With r2SCAN+D3(BJ), we obtain for the (001) monoclinic BaSeS3 surface [P2_1/m, monoclinic] (6.8-Å-thick slab) an electron affinity of 3.58 eV.
Calculations on the (0001) alpha-aluminium oxide surface [R-3c, rhombohedral] (4.3-Å-thick slab) with WC yield a computed smallest direct gap of 3.578 eV. As measured, bulk Al2O3 (corundum, R-3c) has a band gap of 9.1 eV (300 K, normal-incidence specular reflectance).
With revPBE, we obtain for the (110) tetragonal CoCu2 surface [I4/mmm, tetragonal] (6.9-Å-thick slab) a density of states within about 0.2 eV of the Fermi level of 0.816 states/eV per atom, a spin polarisation near the Fermi level of -69.48 % and a largest spin moment on one atom of 1.812 μB.
Calculations on neutral chromium on the manganese site (Cr_Mn) in cubic MnCr2O4 (manganese chromite) [Fd-3m, cubic] (periodic cell with 28 atoms) with HSEsol (remark: doubtful) yield a computed widest gap near the Fermi level of 2.373 eV. In experiments on undoped MnCr2O4 (Fd-3m), the band gap is 2.5 eV (single crystal, 10 K, optical conductivity onset from reflectivity).
With PBEsol, we obtain for cubic K2TaNbO6 [Fm-3m, cubic] a volume of 12.7 Å³ per atom.
With PBE, we obtain for the (110) tetragonal Pb2MgSeTe2 surface [I4mm, tetragonal] (9.4-Å-thick slab) a computed band gap of 0.74 eV.
With PBEsol, we obtain for tetragonal Sr5Ca3 [I4/mmm, tetragonal] a computed band gap of 0.00 eV.
With r2SCAN, we obtain for the (11-20) rhombohedral In2Ga2AlP5 surface [R3m, rhombohedral] (6.0-Å-thick slab) an ionization energy of 5.60 eV.
With PBEsol, we obtain for the (0001) hexagonal PaPt3 surface [P6_3/mmc, hexagonal] (10.1-Å-thick slab) a work function of 4.40 eV.
Calculations on the (100) tetragonal CeCo2Si2 surface [I4/mmm, tetragonal] (7.8-Å-thick slab) with PBEsol yield a mean distance to the nearest neighbour of 2.349 Å, a distance between the film's outermost nuclei of 6.142 Å and a shortest distance between two atoms of 2.187 Å.
Calculations on the (11-20) surface of InAlN2 [P3m1] (8.3 Å film) with HSE06@PBE yield a computed band gap of 2.10 eV. Experiment gives Al0.5In0.5N (alloy, wurtzite, P63mc) an optical gap of 2.56 eV (film, sputtered on sapphire, degenerate n-type 10^20-10^21 cm-3, Burstein-Moss shifted).
Calculations on the (11-20) rhombohedral In2Al3As5 surface [R3m, rhombohedral] (4.1-Å-thick slab) with PBE (remark: doubtful: it includes the strain energy of another functional's geometry) yield a surface energy of 0.48 J/m².
With r2SCAN, we obtain for the (110) CuAu-type NaBi surface (9.6-Å-thick slab) a density of states within about 0.2 eV of the Fermi level of 0.352 states/eV per atom.
With HSE06@PBE, we obtain for a two-dimensional (2D) nanosheet of WSeTe (remark: doubtful) an ionization energy of 5.41 eV.
With revTPSS, we obtain for trigonal MgZnSe2 [P3m1, trigonal] a computed band gap of 1.90 eV.
Calculations on a neutral interstitial oxygen atom (O_i) in L12 MnZn3 [Pm-3m, cubic] (periodic cell with 32 atoms) with PBE (remark: not the ground state) yield a density of states within about 0.4 eV of the Fermi level of 0.498 states/eV per atom and a spin polarisation near the Fermi level of -23.47 %.
With PBEsol, we obtain for monoclinic GeC3Si12 [Pm, monoclinic] a density of 2.875 g/cm³, a mean distance to the nearest neighbour of 2.108 Å, a lattice constant a of 6.157 Å, a lattice constant b of 3.530 Å, a lattice constant c of 12.03 Å and a β of the conventional cell of 99.97 °.
With r2SCAN, we obtain for the (001) surface of α-PbF2 [Pnma] (11.5 Å film) a surface energy of 0.26 J/m².
With PBE+D3(BJ), we obtain for trigonal WMoSeS3 [P3m1, trigonal] a density of 7.026 g/cm³, a mean distance to the nearest neighbour of 2.425 Å, a lattice constant a of 3.181 Å, a lattice constant c of 12.27 Å, a mean distance from Se to its 3 nearest neighbours of 2.518 Å and a mean distance from S to its 3 nearest neighbours of 2.408 Å.
Calculations on a neutral gallium monovacancy (V_Ga) (next to 3 As and 1 Sb) in trigonal Ga3PAsSb [P3m1, trigonal] (24-atom cell, μ_i = μ_i(pure element)) with r2SCAN (remark: doubtful: it includes the strain energy of another functional's geometry) yield a formation energy of 3.20 eV.
With HSE06@PBE, we obtain for Ge substituting for Sn (next to 5 S and 1 Se) in a sheet of Sn2S3Se (1 in 12) an electron affinity of 4.99 eV.
With r2SCAN, we obtain for tetragonal Li2Zn2AsP [P-4m2, tetragonal] a bulk modulus of 65 GPa.
Calculations on the (110) B2 nickel monoaluminide surface (4.0-Å-thick slab) with optB86b-vdW yield a density of states within about 0.2 eV of the Fermi level of 0.752 states/eV per atom.
With PBEsol, we obtain for rhombohedral CuCrS2 (copper chromium disulfide) [R3m, rhombohedral] a lattice constant a of 3.460 Å and a lattice constant c of 18.10 Å. Experimentally, CuCrS2 (R3m) has a = 3.482, c = 18.686 Å (diffraction).
Calculations on neutral germanium on the silicon site (Ge_Si) in tetragonal GeSi2C2Sn [I-4m2, tetragonal] (30-atom cell, μ_i = μ_i(pure element)) with PBEsol yield a formation energy of 0.49 eV.
With PBEsol, we obtain for In substituting for Sn (12-fold site) in La3Co4Sn13 [Pm-3n] (1 in 26) a lattice constant a of 9.547 Å, a mean distance from the doped site to its 12 nearest neighbours of 3.261 Å and a change in volume per atom of -0.025 %.
With RPBE+D3, we obtain for the (10-10) 4H-silicon carbide surface (d_slab = 8.0 Å, hydrogen termination) an ionization energy of 4.98 eV.
Calculations on monoclinic Li3Cu2Cl5 [C2/m, monoclinic] with MACE-MPA-0 (machine-learned potential) yield a shear modulus (Hill average) of 9.04 GPa, a Young's modulus (Hill average) of 23.17 GPa, a highest zone-centre vibration of the computed cell of 372.0 cm⁻¹, a Poisson's ratio (Hill average) of 0.281, a longitudinal speed of sound in a polycrystal of 3.399 km/s and a transverse speed of sound in a polycrystal of 1.875 km/s.
With PBE, we obtain for K2NaNb3S9 [P3m1] a formation energy of -0.94 eV per atom.
Calculations on a neutral cadmium monovacancy (V_Cd) in β′-AgCd (32-atom simulation cell, Ag-rich chemical potentials) with LDA (remark: doubtful: it includes the strain energy of another functional's geometry) yield a formation energy of 1.40 eV.
Calculations on the (010) monoclinic Sb2SeTe2 surface [Cm, monoclinic] (4.2-Å-thick slab) with PET-MAD-S 1.6+D3(BJ) (machine-learned potential) yield a surface energy of 0.26 J/m².
Calculations on the (100) surface plane of nadorite (PbSbO2Cl) (8.5-Å-thick slab) with PBE yield an ionization energy of 5.77 eV.